{"compound": "monoclinic HfO2", "space_group": "P21/c", "experiment": "volume 11.53 Å³/atom (diffraction)", "method": "CHGNet 0.3.0 (machine-learned potential)", "V/N [Å³ per atom]": 11.7}
{"compound": "ZrTe5", "space_group": "Cmcm", "method": "r²SCAN+D3(BJ)", "V/N [Å³ per atom]": 33.7}
{"compound": "CsCl-type LiHg", "experiment": "volume 17.76 Å³/atom (diffraction)", "method": "r2SCAN", "V/N [Å³ per atom]": 17.9}
{"compound": "Cs4CdPb3Br12", "space_group": "Im-3m", "method": "r2SCAN", "V/N [Å³ per atom]": 39.8}
{"compound": "SnPS3", "space_group": "R-3", "experiment": "SnPS3 (P21/c): volume 22.66 Å³/atom (diffraction)", "method": "rev-vdW-DF2", "V/N [Å³ per atom]": 24.0}
{"compound": "HgZnSeTe", "space_group": "P3m1", "method": "Stillinger-Weber (force field)", "V/N [Å³ per atom]": 28.2}
{"compound": "fcc Ca", "space_group": "Fm-3m", "experiment": "volume 43.63 Å³/atom (299 K, diffraction)", "method": "PBE+D3(BJ)", "V/N [Å³ per atom]": 41.4}
{"compound": "Bi4Se4I3Br", "space_group": "Pm", "method": "rev-vdW-DF2", "V/N [Å³ per atom]": 33.4}
{"compound": "PdCo2", "space_group": "P-3m1", "method": "MACE-MPA-0 (machine-learned potential)", "V/N [Å³ per atom]": 12.7}
{"compound": "Zr2CS MAX phase", "experiment": "volume 15.12 Å³/atom (diffraction)", "method": "PBE", "V/N [Å³ per atom]": 15.5}
{"compound": "Ti3SiO8", "space_group": "P-4m2", "method": "SevenNet-0 (machine-learned potential)", "V/N [Å³ per atom]": 22.8}
{"compound": "SnPbGeSiO8", "space_group": "P2", "method": "PBEsol", "V/N [Å³ per atom]": 10.5}
{"compound": "Al2AsP", "space_group": "P-4m2", "method": "PET-OMat-S (machine-learned potential)", "V/N [Å³ per atom]": 22.2}
{"compound": "matlockite-type LaOCl", "experiment": "volume 19.46 Å³/atom (diffraction)", "method": "r2SCAN", "V/N [Å³ per atom]": 19.6}
{"compound": "Pt2GeSi", "space_group": "Pmn2_1", "method": "PET-OMat-S (machine-learned potential)", "V/N [Å³ per atom]": 16.1}
{"compound": "AuAlS3", "space_group": "Cc", "method": "PBEsol", "V/N [Å³ per atom]": 19.4}
{"compound": "Mo2SSe3", "space_group": "Cm", "method": "PET-MAD-S 1.6+D3(BJ) (machine-learned potential)", "V/N [Å³ per atom]": 20.0}
{"compound": "MgS2", "space_group": "R-3m", "method": "PBEsol", "V/N [Å³ per atom]": 20.3}
{"compound": "IrCoSi4", "space_group": "P4/mmm", "method": "r2SCAN", "V/N [Å³ per atom]": 13.8}
{"compound": "VWCN", "space_group": "R3m", "method": "MACE-MPA-0 (machine-learned potential)", "V/N [Å³ per atom]": 9.5}
{"compound": "Li2AgF5", "space_group": "Cmcm", "method": "PBE", "V/N [Å³ per atom]": 14.5}
{"compound": "MgSnZn4O6", "space_group": "Cm", "method": "SevenNet-l3i5 (machine-learned potential)", "V/N [Å³ per atom]": 13.4}
{"compound": "InScAlGaO6", "space_group": "R3", "method": "PBE", "V/N [Å³ per atom]": 11.0}
{"compound": "Ta3NbP4", "space_group": "C2", "method": "r2SCAN", "V/N [Å³ per atom]": 15.8}
{"compound": "MgSiN2", "space_group": "R3m", "method": "r²SCAN+rVV10", "V/N [Å³ per atom]": 10.7}
{"compound": "AlIn2N3", "space_group": "Cmc2_1", "method": "PET-OMAD-S (machine-learned potential)", "V/N [Å³ per atom]": 13.6}
{"compound": "Ga2Te2ClI", "space_group": "P2/m", "method": "PET-MAD-S 1.6+D3(BJ) (machine-learned potential)", "V/N [Å³ per atom]": 31.9}
{"compound": "Ga6As2PSb3", "space_group": "P31m", "method": "r2SCAN", "V/N [Å³ per atom]": 25.3}
{"compound": "TiSiO4", "space_group": "Cmmm", "method": "PET-OMat-S (machine-learned potential)", "V/N [Å³ per atom]": 9.4}
{"compound": "Cs2LiSbI6", "space_group": "Amm2", "method": "PET-OMat-S (machine-learned potential)", "V/N [Å³ per atom]": 46.9}
{"compound": "Lu3TaO7", "space_group": "Cmcm", "method": "MACE-MPA-0 (machine-learned potential)", "V/N [Å³ per atom]": 12.7}
{"compound": "Sb4SeTe5", "space_group": "C2/m", "method": "PET-OMat-S (machine-learned potential)", "remark": "doubtful: it relaxed to a cell whose proportions differ from the given one's by over 8%", "V/N [Å³ per atom]": 35.1}